compound  symmetry  case  functional  result  lab value
monoclinic GeSi₂N₄ (010) surface  #11  film thickness 5.9 Å  PBE+D3(BJ)  electron affinity 4.5 eV  -
orthorhombic Co₄MgCaO₈  #38  -  PET-OMat-S (machine-learned potential)  elastic Debye temperature 608.2 K  -
epsilon-GaSe  -  2D sheet, 3 ML  PBE0@PBE  computed band gap 2.6 eV  GaSe (P-6m2): optical gap 2.4 eV (film, 2 layers, photoluminescence)
Cr2TaNbSe8  Pm  -  rev-vdW-DF2  density of states within about 0.4 eV of the Fermi level 0.423 states/eV per atom; spin polarisation near the Fermi level 11.17 %; largest spin moment on one atom 2.547 μB; energy of mixing from CrTaSe4 and CrNbSe4 in the Pmn21 structure 0.426 meV/atom  -